Task: estimate the DFT (LDA) result for Ni4GeSn (P-6m2) (under an applied pressure of 7.5 GPa).
Answer: calculated band gap 0.0 eV

Task: estimate the PBE0 result for Ga2InAs3 (P3m1) ((10-10) in-plane biaxial strain of +1.6%, no out-of-plane cell relaxation) (remark: doubtful: the step to a band edge, which was taken from another method's bands, may not hold here).
Answer: calculated band gap 0.9 eV

Task: estimate the GW (G0W0 from PBE) result for NaBr (P63/mmc) (started as wurtzite).
Answer: calculated band gap 6.7 eV
Experimentally, NaBr (Fm-3m) has a band gap of 7.7 eV (single crystal).

Task: estimate the DFT-PBEsol result for GaInN2 (R-3m) (lattice parameters set to InAlN2 values).
Answer: calculated band gap 0.8 eV
Experiment gives In0.5Ga0.5N (alloy, wurtzite, P63mc) a band gap of 1.75 eV (film, 295 K, optical absorption).

Task: estimate the vdW-DF result for AlGaIn2As4 (Cm).
Answer: calculated band gap 0.4 eV

Q: What does hybrid DFT (HSE06) give for a sheet of Ta3NbSe8?
A: The calculated band gap is 0.0 eV.

Task: estimate the r²SCAN+rVV10 result for ScBN2 (P-3m1) (lattice parameters set to AlBN2 values).
Answer: calculated band gap 0.0 eV

Task: estimate the LDA (VWN) result for TlSe-type InKS2 (lattice parameters set to TlInS2 values).
Answer: calculated band gap 2.0 eV